crystal	space group	case	functional	result	experimental value
Cu3In2Sn3	R-3m	-	r2SCAN+rVV10	electronic DOS in a window of about ±0.2 eV centered on the Fermi energy 0.315 states/eV per atom	-
CsF6I	R-3m	-	DFT-PBEsol	bulk elastic modulus 10 GPa	-
AuBi4Pd2	R-3m	3 GPa	DFT-r2SCAN	(V − V0)/V0 -3.192 %	-
LaTiZr6	P-6m2	-	DFT-r2SCAN	electronic DOS in a window of about ±0.2 eV centered on the Fermi energy 0.862 states/eV per atom	-
SrPtBr6	R-3	-	AM05	formation energy -1.17 eV/atom	-
GaNbO4	Cmmm	-	LDA (VWN)	harmonic mean of the directional hole effective masses 1.769 m_e	-
WSSe	P-6m2	-	DFT (LDA)	computed direct band gap 0.885 eV	WSSe (alloy, P63/mmc): optical gap = 1.77 eV (1 layer, micro-photoluminescence peak)
C6CrSi4W	P3m1	-	vdW-DF2	net spin moment 0.16 μ_B/atom	-